First-principles data

Calculations on Cs5AuO2Te in P4/mmm (+1.5% uniaxial strain along [001]) with revTPSS (remark: doubtful) yield a directional harmonic mean hole mass ⟨1/m_h*⟩⁻¹ of 1.894 m_e. Calculations on PtCu3Al4 in P4/mmm with MACE-MPA-0 (machine-learned potential) (remark: without LO-TO splitting) yield a maximum zone-center phonon frequency (no LO-TO splitting) of 355 cm-1. With LDA, we obtain for hafnium mononitride (HfN) in P6_3/mmc (-1.5% uniaxial strain along [0001]) (remark: doubtful) a Fermi velocity averaged over the Fermi surface of 5.001 10⁵ m/s. Calculations on sodium tetraselenophosphate (Na3PSe4) in Pmn2_1 with PET-MAD-S 1.6 (machine-learned potential) yield a formation energy of -0.8 eV per atom. Calculations on ordered Ga0.625Al0.375As in R3m (R3m order with 12% unlike pairs) with r2SCAN yield a formation energy of -0.5 eV per atom. Calculations on RuAg in Pm-3m with PBEsol+DMFT yield a largest paramagnetic-state d-shell local moment at long times of 0.534 μB, a largest instantaneous d-shell magnetic moment of 1.697 μB and a ratio of the quasiparticle effective mass to the band mass of 1.505. With PET-OMat-S (machine-learned potential), we obtain for Zr15Ru in Pm-3m an aggregate compressional wave velocity V_P of 4.064 km/s, a transverse sound velocity v_t of the polycrystalline aggregate of 1.778 km/s and a Debye temperature derived from elastic moduli of 212.1 K. With PET-OMat-S (machine-learned potential), we obtain for InAlPAs in P3m1 a shear modulus (VRH average) of 32.70 GPa, an E_Hill of 83.33 GPa, a C11 of 106.5 GPa, a C12 of 42.75 GPa, a C13 of 31.74 GPa and a C33 of 128.6 GPa. Calculations on MgZnGe in P6_3/mmc with HSEsol yield a calculated band gap of 0.0 eV. Calculations on CsGeO6Cl in P312 (+1.6% uniaxial strain along [11-20]) with r2SCAN yield a calculated minimum direct energy gap of 2.474 eV. Calculations on Ac2HfN2Se2 in I4/mmm with PBEsol yield a bulk modulus B of 103 GPa. Calculations on Sc4NiIn3 in P4/mmm (spins alternating (100) planes) with PBEsol yield a cell volume per atom of 20 Å^3/atom. With PET-OMat-S (machine-learned potential), we obtain for spinel GeFe2O4 (-1% biaxial strain in the (111) plane) a cell volume per atom of 11 Å^3/atom. As measured, unstrained GeFe2O4 (Fd-3m) has a volume of 10.63 Å³/atom (diffraction). With r2SCAN+rVV10, we obtain for lead sulphide (PbS) in P6_3mc (+1% biaxial strain in the (0001) plane) a m_e* of 0.21 m_e. When unstrained PbS (Fm-3m) is measured, the electron mass is 0.1 m_e. With r2SCAN, we obtain for NbRh in P4/mmm a bulk modulus B of 238 GPa. Calculations on LaSc2ZnN in P4/mmm with PBEsol yield a bulk modulus B of 90 GPa. With EAM (force field), we obtain for Co5Ni3 in Cmmm a cell volume per atom of 11 Å^3/atom. With HSE06, we obtain for Mg2Zn3Se2O3 in P1 (on the lattice of Mg2Zn3S2O3) a calculated band gap of 2.4 eV. With PET-OMat-S (machine-learned potential), we obtain for Ta2VSiC4 in P3m1 (remark: without LO-TO splitting) a maximum zone-center phonon frequency (no LO-TO splitting) of 698 cm-1. With r2SCAN, we obtain for Ru2NiAl2 in I4mm (+2.4% uniaxial strain along [001], other dimensions held) a DOS near E_F (about ±0.2 eV) of 1.025 states/eV per atom, a strain energy of 6.576 meV per atom and a uniaxial stress (tension positive) of 6.807 GPa. With TM, we obtain for CsBe4As2P in C2/m a formation energy of -0.2 eV per atom. Calculations on Zr2Co4MgZn in Amm2 with PBEsol yield a crystal density of 7.713 g/cm³, an average nearest-neighbour interatomic distance of 2.546 angstrom, a unit cell dimension a of 4.310 angstrom, a lattice constant b of 5.926 angstrom, a unit-cell parameter c of 8.561 angstrom and a ⟨d_NN⟩ (Zr site, 14-fold coordination) of 2.796 angstrom. Calculations on Cr8Al in C2/m (on the lattice of V8Al) with TM yield a DOS near E_F (about ±0.2 eV) of 0.928 states/eV per atom. With HSE06, we obtain for MgTaRu2 in P4/mmm a C13 of 96.79 GPa, a C33 of 262.4 GPa, a C44 of 75.74 GPa, a Hill-averaged Poisson ratio of 0.274, an aggregate compressional wave velocity V_P of 5.334 km/s and a transverse sound velocity v_t of the polycrystalline aggregate of 2.977 km/s.